Crystal	Space group	System	Functional	Result	experimental value
trilithium antimonide (Li<sub>3</sub>Sb)	Fm-3m	-	PBEsol	compression modulus 34 GPa	-
zinc-blende cadmium(II) telluride	F-43m	+3% [001] uniaxial strain	PBEsol	harmonic mean of the directional hole effective masses 0.126 m0; G<sub>Hill</sub> 14.07 GPa; polycrystalline Young's modulus (Hill) 37.83 GPa; strain energy 2.373 meV per atom; longitudinal stress in uniaxial tension (+) or compression (−) 0.779 GPa	unstrained CdTe (F-43m): shear modulus = 14.2 GPa, Young's modulus = 38 GPa (polycrystal, 298 K); unstrained CdTe (zincblende, F-43m): hole mass = 0.66 m_e (77 K)
NbCo<sub>2</sub>Al intermetallic	P4/mmm	cell parameters taken from NbRu<sub>2</sub>Al	PBEsol	net spin moment 0.5 μB per atom	unstrained NbCo2Al (Fm-3m): saturation moment per atom = 0.3375 μB
Ca<sub>2</sub>PCl	R-3m	-	LDA	calculated energy band gap 1.4 eV	-
B<sub>2</sub>NAs	P-4m2	(100) in-plane biaxial strain of -1%	PBEsol	polycrystalline transverse sound velocity 6.035 km s⁻¹; Debye temperature from elastic constants 940.5 K	-
TaNbC<sub>2</sub> (tantalum niobium carbide)	P-6m2	-	PBEsol	lowest zone-center optical phonon frequency (negative if imaginary) 118.8 1/cm	-
zinc-blende GaP	F-43m	at 1 GPa	PBEsol	lattice thermal conductivity at 300 K, averaged over x, y and z 108.8 W/mK; isotropic average of the lattice thermal conductivity tensor at 300 K in the absence of isotopic disorder 122.7 W/mK	GaP (F-43m) at ambient pressure: thermal conductivity = 1.11 W/(cm K) (275 K)
zinc-blende gallium(III) antimonide	F-43m	(110) in-plane biaxial strain of -0.75%	PET-OMAD-S (machine-learned potential)	strain energy 1.012 meV per atom; mean in-plane stress σ<sub>∥</sub> (positive = tensile) -0.750 GPa	-